Computed values

| Compound | Space group | Case | Functional | Remark | Result | experiment |
|---|---|---|---|---|---|---|
| Mg2ZnCd3O6 | #1 | - | DFT-PBEsol | - | harmonic mean of the directional hole effective masses 0.517 mₑ; GH 27.76 GPa; modulus of elasticity (Hill average) 77.04 GPa; maximum zone-centre phonon frequency ω_max of the modelled cell 547.8 cm-1; mixing energy relative to MgZn2O3 and MgCd2O3 in the Cc structure 9.509 meV atom⁻¹; Hill-averaged Poisson ratio 0.388 | - |
| FeGaGe | #216 | - | vdW-DF3-opt2 | - | calculated band gap 0.0 eV | - |
| ZrNbMo | #156 | - | DFT-PBEsol | - | K0 163 GPa | - |
| Hf2PdAl3 | #166 | - | DFT-r2SCAN | - | calculated band gap 0.0 eV | - |
| TiMo5 | #2 | - | SOGGA | - | calculated band gap 0.0 eV | - |
| CaMgBiI | #166 | - | vdW-DF3-opt1 | - | enthalpy of formation -1.1 eV atom⁻¹ | - |
| AlB4N5 | #119 | under biaxial strain of -0.75% in the (001) plane | TPSS | - | E(ε) − E(0) 1.851 meV atom⁻¹; avg. in-plane stress (+ = tension) -5.455 GPa | - |
| trigonal barium disilicide | #164 | at p = 1 GPa | DFT-PBEsol | - | cell volume per atom 24 Å3/atom | BaSi2 (P-3m1) at ambient pressure: volume 25.20 Å³/atom (diffraction) |
| Sr3CdS4 | #221 | - | SevenNet-l3i5+D3(BJ) (machine-learned potential) | without LO-TO splitting | highest Γ-point phonon frequency 238 cm-1 | - |
| Ba2AuSb | #123 | - | DFT-r2SCAN | - | enthalpy of formation -1.0 eV atom⁻¹ | - |
| L10 IrMn | - | [001] axis strained uniaxially by +1.5% | SCAN | - | density of states within about 0.4 eV of the Fermi energy 1.121 states/eV per atom; maximum local spin moment 3.302 μB | - |
| LaAgSb | #194 | - | DFT-PBEsol | - | ρ × λ parallel to the c axis 12.29 10⁻¹⁶ Ω m² | - |